Simulation summary

## molybdenum arsenide MoAs [P$\bar{6}$m2]
HSE06 results
atomic volume: 15.8 Å³ per atom

## C [R$\bar{3}$m], +1.2% axial strain in the [0001] direction
GFN1-xTB (tight binding) results
atomic volume: 8.7 Å³ per atom
measured: unstrained C (Fd-3m): volume 5.67 Å³/atom (323 K, diffraction)

## Cu2ZnPbSe4 [I-4], at 2 GPa
r²SCAN results
atomic volume: 23.2 Å³ per atom

## cesium thallium iodide CsTl$_{2}$I$_{3}$ [P$\bar{3}$m1]
HSE06 results
atomic volume: 49.4 Å³ per atom

## lanthanum cobalt iridium germanide LaCoIrGe$_{2}$ [I$\bar{4}$m2]
r²SCAN results
atomic volume: 18.0 Å³ per atom

## magnesium zinc selenide MgZn$_{3}$Se$_{4}$ [P$\bar{4}$3m]
r²SCAN results
atomic volume: 23.6 Å³ per atom

## ZrSeTe [P$\bar{3}$m1]
HSE06+D3(BJ) results
atomic volume: 25.7 Å³ per atom

## wurtzite ZnSe, (11$\bar{2}$0) in-plane biaxial strain of +1%
PET-OMat-S (machine-learned potential) results
atomic volume: 23.9 Å³ per atom
measured: unstrained ZnSe (P63mc): volume 22.39 Å³/atom (diffraction)

## intermetallic WNb [P2$_{1}$/m]
r²SCAN results
atomic volume: 16.8 Å³ per atom

## scandium aluminum nitride Sc$_{3}$AlN$_{4}$ [Pm$\bar{3}$m], at 20 GPa
PBEsol results
atomic volume: 9.8 Å³ per atom

## intermetallic MgCdPt$_{2}$In$_{2}$ [P$\bar{4}$m2], (001) in-plane biaxial strain of +1%
PBEsol results
atomic volume: 21.2 Å³ per atom

## Cu$_{2}$SiTe$_{3}$ [Cm]
HSE06 results
atomic volume: 26.3 Å³ per atom

## ZrCo2In [Immm]
r2SCAN+rVV10 results
atomic volume: 15.1 Å³ per atom

## K$_{3}$OBr [Pm$\bar{3}$m]
r²SCAN results
atomic volume: 28.1 Å³ per atom

## ZnSnO3 [Amm2]
r²SCAN results
atomic volume: 16.6 Å³ per atom

## intermetallic ZrTiAg [I4mm], -1% axial strain in the [100] direction
r2SCAN+D3(BJ) results
atomic volume: 18.7 Å³ per atom

## BeZnSnSiAs$_{4}$ [I$\bar{4}$]
r2SCAN-L results
atomic volume: 22.1 Å³ per atom

## Cd$_{2}$Si$_{2}$P$_{3}$Sb [C2]
PET-OMat-S (machine-learned potential) results
atomic volume: 23.8 Å³ per atom

## Ti2NAs [R3m]
PBEsol results
atomic volume: 12.5 Å³ per atom

## SrRu$_{2}$GeAs [I4mm]
PBEsol results
atomic volume: 18.6 Å³ per atom

## titanium tantalum aluminum carbide TiTaAlC [P$\bar{3}$m1]
r2SCAN+SOC results
atomic volume: 14.1 Å³ per atom

## RbK3N4F2 [Cm], at 15 GPa
r²SCAN results
atomic volume: 14.2 Å³ per atom

## Ba$_{2}$Ta$_{2}$Se$_{2}$OF$_{2}$ [I4/mmm]
r²SCAN results
atomic volume: 19.5 Å³ per atom

## magnesium zinc oxide Mg$_{4}$ZnO$_{5}$ [Immm], at 2 GPa
rigid-ion Morse (force field) results
atomic volume: 9.3 Å³ per atom